In experiments on C18H10Cl2O2S2 (P-1), the optical gap is 2.08 eV (295 K, optical spectroscopy). When C18H10Cl2O2S2 [P-1] is calculated with GW (G₀W₀@HSE06), the calculated energy gap is 3.34 eV. We ran HSEsol on Sn3Zr2SSe9 [P3m1] and found that its calculated energy gap is 0.86 eV.